PET-OMat-S (machine-learned potential) run on MoRu (space group P-6m2), at 2.5 GPa (remark: without LO-TO splitting) finished: maximum zone-center phonon frequency (no LO-TO splitting) = 179 1/cm
PBE run on Cd₂HgS₂Se (space group No. 156) finished: lattice parameter a = 4.263 Å, c-axis lattice parameter = 10.46 Å, mass per unit volume = 5.731 g/cm3, mean nearest-neighbour distance = 2.596 Å, shortest bond length from S to its first coordination sphere = 2.571 Å, longest S–X distance (X = first-shell neighbor) = 2.589 Å
PET-OMat-S (machine-learned potential) run on CuTe, two-dimensional crystal (remark: without LO-TO splitting) finished: maximum zone-center phonon frequency (no LO-TO splitting) = 194 1/cm
LAK run on As₂In₇P₅ (space group No. 160) (remark: doubtful: it includes the strain energy of another functional's geometry) finished: formation energy per atom = -0.44 eV per atom
r2SCAN run on ordered W₀.₇₅Mo₀.₂₅Se₂ (space group No. 44), ε_[001] = +3%, uniaxial finished: computed minimum direct energy gap = 1.247 eV
PBEsol run on GeNiPtSi (space group No. 31) finished: lattice parameter a = 3.550 Å, cell length b = 5.426 Å, c-axis lattice parameter = 5.859 Å, mass per unit volume = 10.43 g/cm3, mean nearest-neighbour distance = 2.365 Å
PBE+D3(BJ) run on B2NP (space group P3m1), at 4 GPa finished: average volume per atom = 9.2 Å³ per atom
HSE06@PBE run on In3GaP4 (space group Amm2), +1.5% biaxial strain in the (001) plane, other dimensions held finished: computed minimum direct energy gap = 1.167 eV; vs measured: In0.75Ga0.25P (P63mc): band gap 1.6 eV (nanostructure, 10 K, photoluminescence assigned to band-to-band emission)
r2SCAN run on diamond cubic Si (space group No. 227) finished: average volume per atom = 20.1 Å³ per atom; vs measured: volume 20.02 Å³/atom (diffraction)
PBE run on Ir3Pt (space group Cmmm), +2.4% uniaxial strain along [100] finished: mean density of states in a window of roughly ±0.2 eV centred on EF = 1.333 states/eV per atom, energy difference ΔE with respect to the unstrained lattice = 10.87 meV atom⁻¹, uniaxial stress (+ tensile, − compressive) = 9.200 GPa
PBE+D3(BJ) run on Mo₃S₄Se₄W (space group No. 156), +3.6% shear, axes [112̄0] and [11̄00] finished: mean nearest-neighbour distance = 2.443 Å, shortest bond length from S to its first coordination sphere = 2.391 Å, longest S–X distance (X = first-shell neighbor) = 2.430 Å
PBE run on B31 NiSi finished: mass per unit volume = 5.881 g/cm3, mean nearest-neighbour distance = 2.288 Å, lattice parameter a = 5.148 Å, cell length b = 3.395 Å, c-axis lattice parameter = 5.608 Å, mean distance d_avg of the 6 nearest atoms from the Si site = 2.359 Å; vs measured: density 5.927 g/cm³ (X-ray), a = 5.178, b = 3.331 Å (orthorhombic Pnma, Pnma setting, powder XRD, on the paper's own axes)
revPBE run on AlFe₂InSc₄ (space group No. 47), +2.4% biaxial strain parallel to (010) finished: mean density of states in a window of roughly ±0.2 eV centred on EF = 0.394 states/eV per atom
HSE06@PBE run on ordered Cd₀.₇₅Zn₀.₂₅Se (space group No. 215) finished: computed electronic band gap = 1.60 eV
PBE run on Cd₅HgS₆ (space group No. 156) (remark: doubtful: it includes the strain energy of another functional's geometry) finished: formation energy per atom = -0.53 eV per atom
PBEsol run on NiPtV (space group No. 15) finished: computed electronic band gap = 0.00 eV
PBE run on TiHf2VO8 (space group Pmmm), on the lattice of TiHf2NbO8 finished: net magnetic moment μ = 0.08 μB per atom
r2SCAN+rVV10 run on Cu3Au-type MnPt₃ finished: elastic stiffness constant C12 = 190.5 GPa, elastic stiffness constant C44 = 126.9 GPa, largest atomic spin magnetic moment = 4.030 μB, ν_VRH = 0.314, longitudinal wave velocity of the polycrystalline aggregate = 4.569 km/s, aggregate shear-wave velocity VS = 2.378 km/s; vs measured: ordered moment 3.6 μB (Cu3Au type, for Mn, 77 K, neutron diffraction and magnetization)
PBEsol run on ordered LiMg₀.₅Hg₀.₅ (space group No. 225) (remark: without LO-TO splitting) finished: maximum zone-center phonon frequency (no LO-TO splitting) = 415 1/cm
PBE run on Sr2Rh3Ni6 (space group R-3c) finished: average volume per atom = 16.6 Å³ per atom
HSE06 run on NbO₁₀P₂Ta (space group No. 6) finished: computed electronic band gap = 3.50 eV
PET-OMat-S (machine-learned potential) run on TiPt2NiSi4 (space group Pm), +1% uniaxial strain along [010] finished: average volume per atom = 14.7 Å³ per atom
PET-OMat-S (machine-learned potential) run on HfWSi (space group P3m1) (remark: without LO-TO splitting) finished: maximum zone-center phonon frequency (no LO-TO splitting) = 417 1/cm
r2SCAN run on HgSb₃ (space group No. 139), in the HgBi₃ lattice finished: mean carrier speed at the Fermi energy = 10.07 10⁵ m/s